{"formula": "HfIn2SiO7", "sg": "Cm", "xc": "DFT-PBEsol", "formation energy per atom [eV atom⁻¹]": -2.46}
{"formula": "GeSi11", "sg": "Pmm2", "case": "+3% uniaxial strain along [010]", "xc": "DFT-PBEsol", "lowest optical-branch frequency at the BZ center (negative for an imaginary mode) [1/cm]": 92.10}
{"formula": "ErMg2", "sg": "P63/mmc", "xc": "WC", "magnetization M [μ_B/atom]": 0.78}
{"formula": "ordered Ge0.25Si0.75", "sg": "R3m", "case": "pressure: 4 GPa", "xc": "DFT-PBEsol", "mean atomic volume [Å^3/atom]": 19.9}
{"formula": "silicon dioxide", "sg": "C2221", "case": "-4.5% (100) biaxial strain", "xc": "Vashishta (force field)", "mean atomic volume [Å^3/atom]": 13.3, "lab value": "unstrained SiO2 (C2221): volume = 15.08 Å³/atom (diffraction)"}
{"formula": "CoPdO2 delafossite", "case": "-1% (0001) biaxial strain", "xc": "DFT (LDA)", "energy difference ΔE with respect to the unstrained lattice [meV atom⁻¹]": 2.827, "average in-plane stress (σxx + σyy)/2 (tensile > 0) [GPa]": -4.380}
{"formula": "CoMgO2", "sg": "Pmn21", "xc": "PET-OMat-S (machine-learned potential)", "K0 [GPa]": 124}
{"formula": "ordered In0.5Ga0.25Al0.25N", "sg": "P3m1", "case": "-0.5% (0001) biaxial strain", "xc": "PET-MAD-S 1.6 (machine-learned potential)", "mean atomic volume [Å^3/atom]": 13.1}